Calculated properties

G₀W₀@r2SCAN run on WO3 in No. 14, start: r²SCAN finished: minimum direct gap from r²SCAN-based G₀W₀ = 3.29 eV, r2SCAN-based G0W0 direct–fundamental gap difference = 0.00 eV [experiment: WO3 (monoclinic, P21/c): band gap 2.8 eV]
the study of a defect in DD-RSH-CAM (with r2SCAN+rVV10's lattice and size correction) run on AgZnGaTe3 in Cm, Ga on Zn's site finished: E_C − E_D (DD-RSH-CAM) = 0.10 eV, acceptor charge transition level (CTL) of the defect above E_V in DD-RSH-CAM = 1.19 eV, deepest defect level from the nearest band edge (DD-RSH-CAM) = 0.10 eV
r2SCAN+rVV10 run on Nb5Mo in No. 12 finished: E_f = -0.04 eV per atom
r2SCAN run on CaBi7Zr6O23(OH) in No. 1, spin-restricted finished: E_f = -2.48 eV per atom
r2SCANh run on Cu16Al15AsSe16S16 in No. 5 finished: E_f = -0.85 eV per atom
r2SCAN+rVV10 run on pyrochlore Ce2Nd2O7 (remark: 4f moments left out) finished: magnetization M = 0.00 μB/atom
r2SCAN run on Cu15Te8 in P3m1 finished: mass per unit volume = 7.47 g/cc, formation energy ΔE_cp relative to the most competing phases = 20 meV atom⁻¹, cohesive energy = 3.39 eV per atom, total DOS at the Fermi energy = 0.21 per eV per atom
LDA run on B2 NiGa in Pm-3m finished: average volume per atom = 11.5 Å^3/atom [experiment: volume 12.09 Å³/atom (diffraction)]